[r2SCAN] CaPdF4 (space group I4/mcm), neutral Pd vacancy, Pd-rich: unrelaxed E_form = 4.06 eV, change in total magnetic moment = 2 μB
[r2SCAN] YHfAu4 (space group P4/mmm), (100) surface, ending in HfAu2 over YAu2: work function φ = 4.34 eV
[r²SCAN+rVV10 with HSE06 band edges] Sb2S3 (space group C2/m, No. 12), Mn atom occupying a Sb lattice site, 4i site at (0.25, 0, 0.68), under the growth conditions most favorable for the defect: formation energy in the -3 charge state with the Fermi level at the valence band maximum = 4.47 eV, formation energy in the -4 charge state with the Fermi level at the valence band maximum = 6.57 eV
[r²SCAN with HSE06 band edges] double perovskite Sr2ScTaO6 (space group P21/c, No. 14), H interstitial defect, at the defect's most favorable μ limit: E_form (EF at midgap) = 0.90 eV
[r2SCAN] RhSnS (001) (space group P21/c, No. 14), Sn termination above RhS: displacement of surface tin atoms away from the middle of the slab = -0.33 Å
[r2SCAN] enargite-type Cu3PSe4 (100), half a plane of Cu2Se2 termination above CuPSe2, from the bulk band edges: CBM depth below vacuum = 5.08 eV
[HSE06] fresnoite (Ba2TiSi2O8), H interstitial defect: (+/0) CTL above the VBM = 4.00 eV, (+/0) CTL below the CBM = 1.84 eV, (0/−) CTL above the VBM = 4.65 eV, (0/−) CTL below the CBM = 1.20 eV
[r2SCAN] Sr4IrO6 (space group R-3c): volume = 14.8 Å3/atom; vs experimental value: volume = 14.79 Å³/atom (diffraction)
[r²SCAN+rVV10] Cu3TaTe4 (space group P-43m, No. 215): volume = 25.7 Å3/atom
[r2SCAN] LaGe5 (011) (space group Immm, No. 71), Ge termination above Ge and Ge and, on the other side, Ge termination above La: mean surface energy γ = 0.85 J m-2, azimuthally averaged mean surface stress (tensile > 0) = 1.3 N/m
[HSE06] cubic GaAs, antisite Ga on the As sublattice (remark: another spin is within 0.1 eV): defect magnetic moment μ in the q = +1 state = 3 μB, defect magnetic moment μ in the q = 0 state = 0 μB
[r2SCAN] Zr3Ru4Sb (0001) (space group R-3m, No. 166), Ru termination above Zr: work function φ = 3.91 eV